formula & space group & case & functional & remark & result & expt. \\
\hline
1T-PdTe$_{2}$ & - & - & optB88-vdW & - & volume 26.0 Å³ per atom & volume = 23.90 Å³/atom (113 K, diffraction) \\
ordered CuIn$_{0.5}$Al$_{0.5}$O$_{2}$ & C2/m & (001) in-plane biaxial strain of -1% & DFT (PBEsol) & - & lowest optical phonon at the zone centre (negative if imaginary) 104.3 cm⁻¹ & - \\
Ga$_{2}$S$_{3}$ & - & 2D sheet & DFT-LDA & without LO-TO splitting & highest zone-center phonon frequency 347 cm⁻¹ & - \\
MoS$_{2}$ & - & 2D sheet, +2.4% in-plane biaxial strain & DFT (PBEsol) & - & hole mass (harmonic mean over directions) 2.233 m_e; energy relative to the unstrained cell 16.18 meV/atom; mean in-plane stress, positive in tension 3.797 N/m & - \\